Task: estimate the PBE+D3 result for fcc Ca (Fm-3m).
Answer: volume 41.4 Å³/atom
Experimentally, Ca (Fm-3m) has a volume of 43.63 Å³/atom (299 K, diffraction).

Task: estimate the PBE result for hexagonal MgCu2Si (P6_3/mmc).
Answer: volume 14.5 Å³/atom

Q: What does LDA give for monoclinic Ga3AlN2SbP (Pm) (2 + 2 superlattice)?
A: The volume is 16.8 Å³/atom.

Task: estimate the PBE result for Nb4AlGaC2 (P-6m2) (1 + 1 superlattice).
Answer: volume 14.6 Å³/atom

Q: What does PBEsol give for CoNiSi4 (R-3m)?
A: The volume is 12.6 Å³/atom.

Task: estimate the rev-vdW-DF2 result for hexagonal ordered W0.5Mo0.5Se2 (P-6m2).
Answer: volume 20.7 Å³/atom

Task: estimate the PBE result for monoclinic HfTiNb2N4 (P2/m).
Answer: volume 10.7 Å³/atom

Q: What does GFN1-xTB (tight binding) give for zinc-blende AlP (F-43m)?
A: The volume is 21.5 Å³/atom.

Task: estimate the GFN1-xTB (tight binding) result for trigonal ordered Sn0.125Ge0.125Si0.75 (P3m1) (2 + 2 superlattice).
Answer: volume 23.3 Å³/atom

Task: estimate the PBE result for orthorhombic InAlAsP (Pmm2).
Answer: volume 24.8 Å³/atom

Q: What does PBEsol give for trigonal In2Al4As4BiP (P3m1) (2 + 2 superlattice)?
A: The volume is 25.3 Å³/atom.

Q: What does PBEsol give for trigonal VCrMo2N4 (P-3m1) (2 + 2 superlattice) (remark: doubtful)?
A: The volume is 9.0 Å³/atom.

Q: What does r2SCAN give for B2 CuPd (Pm-3m) (1 + 1 superlattice)?
A: The volume is 13.3 Å³/atom.
Experiment gives CuPd (Pm-3m) a volume of 13.34 Å³/atom (diffraction).

Q: What does PBEsol give for orthorhombic Sr2Ca2As2O (Cmm2) (2 + 2 superlattice)?
A: The volume is 24.6 Å³/atom.

Task: estimate the LDA result for BaSrCuO2Br (R-3m) (2 + 2 superlattice).
Answer: volume 22.7 Å³/atom

Q: What does PET-OMat-S (machine-learned potential) give for hexagonal NiPd (P-6m2) (1 + 1 superlattice)?
A: The volume is 13.3 Å³/atom.

Q: What does PBEsol give for gamma-MoNi3?
A: The volume is 11.4 Å³/atom.
Measurements on it find a volume of 11.90 Å³/atom (diffraction).

Task: estimate the rev-vdW-DF2 result for trigonal TiSeS (P-3m1) (4 + 4 superlattice).
Answer: volume 20.2 Å³/atom

Task: estimate the PBEsol result for ideal β-cristobalite GeO2 (Fd-3m).
Answer: volume 20.8 Å³/atom
Experiment gives GeO2 (P42/mnm) a volume of 9.26 Å³/atom (diffraction).

Q: What does PBEsol give for monoclinic Ga2Al2AsP2Sb (Pm)?
A: The volume is 22.9 Å³/atom.

Task: estimate the MACE-MPA-0 (machine-learned potential) result for In2Al2PNSb2 (P3m1) (1 + 1 superlattice).
Answer: volume 25.4 Å³/atom

Q: What does r2SCAN give for monoclinic PdPtGeSi (Pm) (2 + 2 superlattice)?
A: The volume is 15.6 Å³/atom.

Q: What does r2SCAN give for hexagonal Ti2AlN (P6_3/mmc)?
A: The volume is 13.1 Å³/atom.

Task: estimate the PBE result for Zr2SnSiO8 (I-4m2).
Answer: volume 12.4 Å³/atom